cubic SrTiO3 (space group Pm-3m); DFT (PBE); average electron effective mass: 0.58 m_e; vs lab value: electron mass 1.8 mₑ (roughly, a density-of-states mass, at light doping, below 9 K, from the electronic specific heat, on Nb-doped single crystals)
Na3AsSe3 (space group P213), +1.2% biaxial strain in the (001) plane; DFT (PBEsol); average electron effective mass: 2.66 m_e